DFT results

Q: What does SG4 give for ψ-In₂Au₃?
A: The volume is 20.5 Å³/atom.

Task: estimate the HSE06 result for AlGa₂As₃ (space group Cmc2₁) (Cmc21 ordering, 33% unlike pairs).
Answer: volume 22.9 Å³/atom

Q: What does r2SCAN give for Zn₂CdSeTe₂ (space group P3m1)?
A: The directionally averaged hole effective mass (harmonic mean) is 0.250 m0, the Hill-averaged shear modulus GH is 20.82 GPa, the Young's modulus (Voigt–Reuss–Hill average) is 54.70 GPa, the C11 is 78.43 GPa and the C12 is 33.08 GPa.

Q: What does WC give for L21 SnCo₂Zr?
A: The magnetization M is 0.50 μB per atom.
When it is measured, the saturation moment per atom is 0.45 μB (polycrystal, SQUID magnetometry).

Task: estimate the r2SCAN result for ZrIn₃Y₃Te₈ (space group R-3m).
Answer: formation enthalpy -1.14 eV atom⁻¹

Q: What does HSE06 give for rock-salt GaSb?
A: The calculated electronic band gap is 0.00 eV.
Experimentally, GaSb (sphalerite, F-43m) has a band gap of 0.72 eV.

Task: estimate the LDA result for Ge6SiC (space group P3m1) (-2.4% biaxial strain in the (0001) plane).
Answer: electronic density of states near the Fermi level (within about 0.2 eV) 0.091 states/eV per atom

Task: estimate the B3LYP result for beta-GaSe (space group P63/mmc) (+1% uniaxial strain along [0001]).
Answer: calculated electronic band gap 2.28 eV
Experiment gives unstrained GaSe (P63/mmc) a band gap of 2.0 eV.

Q: What does r2SCAN give for Sc4CoAg3 (space group P4/mmm) (+2.4% uniaxial strain along [001])?
A: The electronic density of states near the Fermi level (within about 0.2 eV) is 0.685 states/eV per atom, the near-EF spin polarization is 4.86 % and the maximum spin magnetic moment on a single atom is 1.399 μ_B.

Task: estimate the r2SCAN result for VPO5 (space group P42/mbc) (+2% uniaxial strain along [001]).
Answer: lattice parameter along the a axis 9.012 Å, c-axis lattice parameter 8.822 Å, theoretical density 3.002 g/cm³, average nearest-neighbor distance ⟨dNN⟩ 1.540 Å, smallest first-neighbour distance of vanadium 1.560 Å and maximum distance from V to its first-shell neighbors 1.560 Å
Experiment gives unstrained VPO5 (P42/mbc) a = 9.055, c = 8.608 Å (powder X-ray diffraction).

Task: estimate the LDA result for Nb₃Al (space group Immm).
Answer: calculated electronic band gap 0.00 eV
Experimentally, Nb3Al (Pm-3n) has a band gap of 0 eV (a metal, no gap).

Q: What does HSEsol give for orthorhombic Cr₂B (under biaxial strain of +3.6% in the (001) plane)?
A: The calculated electronic band gap is 0.00 eV.
When unstrained Cr2B (Fddd) is measured, the band gap is 0 eV (a metal, no gap).